germanium carbide (GeC) (P$\bar{6}$m2, #187), (11$\bar{2}$0) face, film thickness 6.4 Å / PET-MAD-S 1.6 (machine-learned potential) / surface energy γ: 1.94 J/m^2
AuAg2SiSe4 (I-42m), Al substituting for Si, 1 in 4 / DFT-r2SCAN / energy of substitution: -0.71 eV
Mg2CoH5 (P4/nmm), neutral Mg-on-Co antisite, 32-atom cell / PBEsol+DMFT / long-time d-shell moment in the paramagnet (maximum over sites): 0.077 μB / largest instantaneous d-shell moment m$_{inst}$: 1.113 μB
InGa$_3$P$_3$Sb (P3m1, #156), (11$\bar{2}$0) face, film thickness 8.1 Å / DFT-HSE06 / calculated direct gap E$_g$,dir: 2.028 eV
Sc$_2$AlN (P6$_3$/mmc, #194), Al-site Zn (ZnAl), site fraction 1/8 / PET-OMat-S (machine-learned potential) / energy of substitution: 0.30 eV
Ag5Sn (R32) / DFT-HSE06 / calculated E$_{gap}$: 0.00 eV
WC-type hafnium monosulfide, (11$\bar{2}$0) face, film thickness 6.7 Å / DFT-HSE06 / E$_{vac}$ − E$_F$: 3.42 eV
FeIr3Zn2 (Cmmm) / DFT-PBEsol / density of states within about 0.4 eV of the Fermi energy: 0.643 states/eV per atom / electron spin polarization in an energy window around E$_F$: 26.45 % / largest on-site spin moment: 3.018 μB
ZrIrGa5 (P4/mmm), V substituting for Zr, 1 in 4 / DFT-r2SCAN / density of states within about 0.4 eV of the Fermi energy: 0.378 states/eV per atom / electron spin polarization in an energy window around E$_F$: 11.76 % / total magnetic moment per cell: 2.398 μB / largest on-site spin moment: 2.035 μB
Mg$_2$CdHg$_5$Se$_2$Te$_6$ (P1, #1) / DFT-PBEsol (remark: doubtful: it relaxed to a cell whose proportions differ from the given one's by over 8%) / volume per atom: 32.8 Å³ per atom
ZnAlPS (R3m, #160) / DFT-r2SCAN / unit-cell edge length a: 3.846 Å / c: 18.77 Å
HfZrAg (I4mm, #107), (110) face, film thickness 11.3 Å / DFT-r2SCAN / average distance from each atom to its closest neighbor: 2.918 Å / film thickness t from the outermost nuclear positions: 9.044 Å / shortest interatomic contact: 2.862 Å
Ca$_3$LaZn$_8$ (P3, #143) / r2SCAN+SOC / density of states within about 0.4 eV of the Fermi energy: 0.458 states/eV per atom
CdAl$_2$SnO$_6$ (R3, #146), neutral vacancy on the Cd sublattice (VCd), 40-atom cell, chemical potentials of the pure elements / r2SCAN+D3(BJ) / formation enthalpy: 6.07 eV
Cu$_2$InAlS$_4$ (Fmm2, #42) / revM06 / calculated E$_{gap}$: 3.60 eV
Mg2Sc3Cu (P4/mmm), Li substituting for Mg, 1 in 8 / DFT-r2SCAN / unit-cell edge length a: 3.282 Å / c: 11.82 Å / avg. dopant–NN distance (12 neighbors): 3.213 Å / ΔV/V (per-atom volumes): -0.729 %
Fe$_2$Co$_5$Ge (Pbam, #55), (100) face, film thickness 9.7 Å / DFT-HSE06 / density of states within about 0.2 eV of the Fermi energy: 0.288 states/eV per atom / electron spin polarization in an energy window around E$_F$: -10.62 % / largest on-site spin moment: 3.354 μB
CsRb$_2$Ag$_3$Bi$_2$ (R$\bar{3}$m, #166), Ag-site Zn (ZnAg), site fraction 1/12 / optB86b-vdW (remark: doubtful: it includes the strain energy of another functional's geometry) / energy of substitution: 0.56 eV
Sc$_4$CSeS (Imma, #74) / MACE-MPA-0 (machine-learned potential) / volume per atom: 19.8 Å³ per atom
ZrNb$_2$Te$_6$ (C2/m, #12) / rVV10 (remark: without LO-TO splitting) / ω$_{max}$(Γ): 234 cm⁻¹
Y$_3$Ru$_2$Ge$_4$ (C2/m, #12) / DFT-HSE06 / density of states within about 0.2 eV of the Fermi energy: 0.382 states/eV per atom
CsCdBiBr6 (P312), In substituting for Cd, 1 in 6 / DFT-r2SCAN / unit-cell edge length a: 7.340 Å / c: 8.143 Å / avg. dopant–NN distance (6 neighbors): 2.920 Å / ΔV/V (per-atom volumes): 0.569 %
LiH$_2$OCl (Pmma, #51), O-site N (NO), site fraction 1/8 / DFT-PBEsol / energy of substitution: 4.62 eV
NbO-type tungsten mononitride, (110) face, film thickness 12.5 Å / DFT-r2SCAN / E$_{vac}$ − E$_F$: 3.64 eV [lab value: WN (phase not stated): work function 5 eV (capacitor top electrode material)]
In$_4$AlN$_2$As$_3$ (R3m, #160), (11$\bar{2}$0) face, film thickness 7.8 Å / DFT-HSE06 (remark: doubtful: it includes the strain energy of another functional's geometry) / surface energy γ: 0.36 J/m^2
SnSeTe (Pnma), (110) surface, 7.8 Å film / PBEsol+D3 (remark: doubtful: it includes the strain energy of another functional's geometry) / surface energy γ: 0.47 J/m^2
Cd$_2$Hg$_2$SSe$_3$ (P3m1, #156), (11$\bar{2}$0) face, film thickness 6.4 Å / HISS / calculated E$_{gap}$: 2.61 eV
lanthanum diselenide (LaSe$_2$) (P2$_1$/c, #14) / DFT-HSE06 / calculated E$_{gap}$: 0.78 eV [lab value: LaSe2 (P21/c): band gap 1.06 eV (film, optical transmission)]
TaWMo14 (P4/mmm), Nb substituting for Mo (site 3 of 5), 1 in 28 / DFT-r2SCAN / density of states within about 0.4 eV of the Fermi energy: 0.510 states/eV per atom
Ba$_5$Ta$_4$O$_{15}$ (P$\bar{3}$m1, #164), Ta-site Mn (MnTa) (3-fold site), site fraction 1/4 / mTASK / calculated largest E$_g$ near the Fermi energy: 2.315 eV / calculated gap between the highest occupied and lowest unoccupied levels: 0.000 eV [lab value: undoped Ba5Ta4O15 (P-3m1): band gap 3.98 eV (powder, UV-vis diffuse reflectance)]
Sc$_2$Co$_3$Cu$_4$ (Fmmm, #69) / MACE-MPA-0 (machine-learned potential) / volume per atom: 13.5 Å³ per atom
Na$_2$CdSTe (P3m1, #156), (11$\bar{2}$0) face, film thickness 9.1 Å / r2SCAN+SOC (remark: doubtful: it includes the strain energy of another functional's geometry) / surface energy γ: 0.36 J/m^2